Simulation summary

According to PET-OMAD-S (machine-learned potential), RbOH in P21/m has a volume of 16.5 A^3/atom.

At the GFN1-xTB (tight binding) level, ordered Sn0.25Si0.625Ge0.125 in P3m1 (+0.5% uniaxial strain along [11-20]) shows a volume of 24.8 A^3/atom.

According to DFT (PBEsol), MgZn2O3 in P63mc has a volume of 11.9 A^3/atom.

According to DFT (PBEsol), GaAlNAs in R3m (-0.75% biaxial strain in the (0001) plane) has a volume of 16.3 A^3/atom.

According to MACE-MPA-0 (machine-learned potential), SnSi3CGe3 in Cm (-1.5% biaxial strain in the (001) plane) has a volume of 19.4 A^3/atom.

At the r2SCAN+SOC level, TaZn2 in Fd-3m (+0.5% uniaxial strain along [111]) shows a volume of 14.6 A^3/atom.

According to GFN1-xTB (tight binding), ordered Zr0.2Ti0.8N in C2/m has a volume of 9.3 A^3/atom.

At the PET-OMAD-S (machine-learned potential) level, ZrVTa2Ti2C6 in P3m1 (-3% biaxial strain in the (0001) plane) shows a volume of 10.1 A^3/atom.

According to SCAN, willemite-II Si3N4 in I-43d (-0.5% biaxial strain in the (111) plane) has a volume of 9.4 A^3/atom. Experiment gives unstrained Si3N4 (P63/m) a volume of 10.39 Å³/atom (150 K, diffraction).

According to PW91, cubic perovskite CaMoO3 in Pm-3m (at 6 GPa) has a volume of 11.9 A^3/atom. Measurements on CaMoO3 (Pnma) at ambient pressure find a volume of 11.84 Å³/atom (diffraction).

At the SevenNet-0 (machine-learned potential) level, tetragonal BaTiO3 in P4mm shows a volume of 13.6 A^3/atom. In the lab, BaTiO3 (P4mm) shows a volume of 12.81 Å³/atom (298 K, diffraction).

At the MACE-MPA-0 (machine-learned potential) level, orthorhombic LaScO3 shows a volume of 13.5 A^3/atom. In the lab, it shows a volume of 13.31 Å³/atom (diffraction).

According to PET-OMat-S+D3(BJ) (machine-learned potential), Cd2HgTe3 in P3m1 has a volume of 34.9 A^3/atom.

At the MACE-MPA-0 (machine-learned potential) level, HfMn4Al8 in I4/mmm shows a volume of 14.4 A^3/atom.

According to DFT-LDA, ordered Si0.125Ge0.875 in Pmm2 has a volume of 22.2 A^3/atom.

According to DFT (PBE), B2 PtAl has a volume of 14.7 A^3/atom.

According to MACE-MPA-0 (machine-learned potential), Pb3HfTi2O9 in Pm has a volume of 14.4 A^3/atom.

At the DFT (PBE) level, ordered Hf0.5Zr0.5O2 in Pc shows a volume of 11.5 A^3/atom.

According to DFT (PBE), nickeline (NiAs) (+2.25% uniaxial strain along [11-20]) has a volume of 14.6 A^3/atom. Measurements on unstrained NiAs (P63/mmc) find a volume of 14.07 Å³/atom (diffraction).

According to SevenNet-l3i5 (machine-learned potential), Ni3ISn2N in R3m (remark: doubtful: it relaxed to a cell whose proportions differ from the given one's by over 8%) has a volume of 17.9 A^3/atom.

According to PBEsol+U, chalcopyrite CuGaSe2 in I-42d (at 2 GPa) has a volume of 20.9 A^3/atom. Measurements on CuGaSe2 (I-42d) at ambient pressure find a volume of 21.76 Å³/atom (293 K, diffraction).

According to DFT (PBE), RuPdSi4 in R-3m (+0.5% biaxial strain in the (0001) plane) has a volume of 15.7 A^3/atom.

At the DFT-LDA level, MgHgS2 in R3m (+1.5% biaxial strain in the (0001) plane) shows a volume of 23.6 A^3/atom.

According to r2SCAN meta-GGA, LaBiAl2O6 in P42/mcm (at 8 GPa) has a volume of 10.4 A^3/atom.